{"compound": "Al6CuIr", "space_group": "P-6m2, No. 187", "method": "DFT-r2SCAN", "cell parameter a [Å]": 4.295, "c lattice constant [Å]": 7.616, "density [g/cm^3]": 5.700, "⟨dNN⟩ [Å]": 2.488, "min. Al–1NN distance [Å]": 2.480, "longest Al bond length in the first coordination shell [Å]": 2.810}
{"compound": "MgZn3O4", "space_group": "P3m1", "system": "+1.2% biaxial strain in the (11-20) plane", "method": "DFT-PBEsol", "cell parameter a [Å]": 3.265, "c lattice constant [Å]": 10.47, "density [g/cm^3]": 4.946, "⟨dNN⟩ [Å]": 1.977, "min. Mg–1NN distance [Å]": 1.966, "longest Mg bond length in the first coordination shell [Å]": 1.996}
{"compound": "Nb4TaN5", "space_group": "R-3m, No. 166", "method": "DFT-PBE", "cell parameter a [Å]": 3.128, "c lattice constant [Å]": 38.27, "density [g/cm^3]": 9.566, "⟨dNN⟩ [Å]": 2.201}
{"compound": "InSc2YN4", "space_group": "I4/mmm, No. 139", "method": "DFT-PBEsol", "cell parameter a [Å]": 4.641, "c lattice constant [Å]": 9.212, "density [g/cm^3]": 5.852, "⟨dNN⟩ [Å]": 2.303}
{"compound": "beta-Si3N4", "system": "(0001) plane strained biaxially by +2%", "method": "DFT-PBEsol", "cell parameter a [Å]": 7.780, "c lattice constant [Å]": 2.889, "density [g/cm^3]": 3.076, "⟨dNN⟩ [Å]": 1.751, "min. Si–1NN distance [Å]": 1.750, "longest Si bond length in the first coordination shell [Å]": 1.766, "expt.": "unstrained Si3N4 (β, P63/m): a = 7.595, c = 2.902 Å (X-ray diffraction), density = 3.19 g/cm³ (x-ray diffraction)"}
{"compound": "Cs2Rb2Mn2O5", "space_group": "C2/c", "method": "PBE+U", "cell parameter a [Å]": 7.370, "b-axis lattice constant [Å]": 17.89, "c lattice constant [Å]": 7.825, "β angle of the conventional unit cell [°]": 105.7}
{"compound": "Mo2WS6", "space_group": "Cm, No. 8", "system": "uniaxial [010] strain of +1.5%", "method": "PBE+D3(BJ)", "cell parameter a [Å]": 15.05, "b-axis lattice constant [Å]": 3.201, "c lattice constant [Å]": 6.985, "density [g/cm^3]": 6.030, "⟨dNN⟩ [Å]": 2.397, "min. W–1NN distance [Å]": 2.395}
{"compound": "SbBN2", "space_group": "R3m, No. 160", "system": "(0001) plane strained biaxially by -1.6%", "method": "DFT-PBEsol", "cell parameter a [Å]": 2.839, "c lattice constant [Å]": 17.58, "density [g/cm^3]": 6.522, "⟨dNN⟩ [Å]": 1.720, "min. B–1NN distance [Å]": 1.537, "longest B bond length in the first coordination shell [Å]": 1.685}
{"compound": "SrBi2O6", "space_group": "P-31m", "system": "-1.5% uniaxial strain along [0001]", "method": "DFT-PBEsol", "cell parameter a [Å]": 5.596, "c lattice constant [Å]": 5.265, "density [g/cm^3]": 6.995, "⟨dNN⟩ [Å]": 2.169, "min. O–1NN distance [Å]": 2.123, "longest O bond length in the first coordination shell [Å]": 2.123, "expt.": "unstrained SrBi2O6 (P-31m): a = 5.541, c = 5.34 Å (diffraction)"}
{"compound": "Ga2Co5Ta2Ge3", "space_group": "Cmcm, No. 63", "method": "DFT-PBE", "cell parameter a [Å]": 5.366, "b-axis lattice constant [Å]": 10.10, "c lattice constant [Å]": 12.54}
{"compound": "YNaF4", "space_group": "R-3m, No. 166", "method": "DFT-PBE", "cell parameter a [Å]": 3.954, "c lattice constant [Å]": 19.23, "density [g/cm^3]": 3.595, "⟨dNN⟩ [Å]": 2.277, "expt.": "YNaF4 (β, fluorite structure, Fm-3m): density = 3.87 g/cm³ (298 K)"}
{"compound": "PtSeTe", "space_group": "P3m1", "method": "PBE+D3(BJ)", "cell parameter a [Å]": 3.923, "c lattice constant [Å]": 4.901, "density [g/cm^3]": 10.21, "⟨dNN⟩ [Å]": 2.610}
{"compound": "PbAu2P2", "space_group": "Cmcm, No. 63", "system": "(001) plane strained biaxially by -1.5%", "method": "DFT-PBEsol", "cell parameter a [Å]": 3.183, "b-axis lattice constant [Å]": 11.22, "c lattice constant [Å]": 11.31, "density [g/cm^3]": 10.91, "⟨dNN⟩ [Å]": 2.374, "min. Pb–1NN distance [Å]": 2.856, "expt.": "PbAu2P2 (Cmcm): a = 3.236, b = 11.371, c = 11.218 Å (diffraction, on the paper's own axes)"}
{"compound": "Li3Ni4O4F3", "space_group": "I4/mmm", "method": "PBE+U", "cell parameter a [Å]": 2.949, "c lattice constant [Å]": 29.03}
{"compound": "Fe2LiNaF6", "space_group": "Amm2, No. 38", "system": "uniaxial [100] strain of -1%", "method": "DFT-PBEsol", "cell parameter a [Å]": 7.326, "b-axis lattice constant [Å]": 2.841, "c lattice constant [Å]": 10.21, "density [g/cm^3]": 3.994, "⟨dNN⟩ [Å]": 2.069, "min. F–1NN distance [Å]": 2.025}
{"compound": "TaMoSe4", "space_group": "P-6m2", "method": "rev-vdW-DF2", "cell parameter a [Å]": 3.377, "c lattice constant [Å]": 12.93, "density [g/cm^3]": 7.705, "⟨dNN⟩ [Å]": 2.573}